Calculated properties

With r2SCAN+SOC, we obtain for YSc2AlN4 (R-3m) (at 3 GPa) a volume of 11 Å^3/atom.
With r²SCAN, we obtain for AlAsS4 (I-4) a volume of 24 Å^3/atom.
Calculations on wurtzite beryllium oxide (+0.75% biaxial strain in the (11-20) plane) with r²SCAN yield a volume of 7 Å^3/atom. Experimentally, unstrained BeO (P63mc) has a volume of 6.90 Å³/atom (diffraction).
With r²SCAN, we obtain for KBr2 (C2/m) a volume of 39 Å^3/atom.
With r²SCAN, we obtain for Ru3CN2 (Amm2) a volume of 11 Å^3/atom.
With r²SCAN, we obtain for BaCu2P2 (I4/mmm) a volume of 19 Å^3/atom.
With HISS, we obtain for cubic BAs (F-43m) (+3% uniaxial strain along [001]) a volume of 14 Å^3/atom. In the lab, unstrained BAs (F-43m) shows a volume of 13.63 Å³/atom (diffraction).
Calculations on STe2 (Fmmm) with optB88-vdW yield a volume of 31 Å^3/atom.
Calculations on RuPtNiAl3 (P4mm) with HSE yield a volume of 13 Å^3/atom.
Calculations on ThSi2-type erbium disilicide with PET-OMat-S (machine-learned potential) (remark: doubtful: it relaxed to a cell whose proportions differ from the given one's by over 8%) yield a volume of 19 Å^3/atom.
With PET-MAD-S 1.6 (machine-learned potential), we obtain for AgCuAl6 (P4/mmm) a volume of 15 Å^3/atom.
Calculations on gamma''-NbNi3 (I4/mmm) (-0.5% uniaxial strain along [110]) with r2SCAN+SOC yield a volume of 12 Å^3/atom. In the lab, unstrained NbNi3 (I4/mmm) shows a volume of 12.14 Å³/atom (diffraction).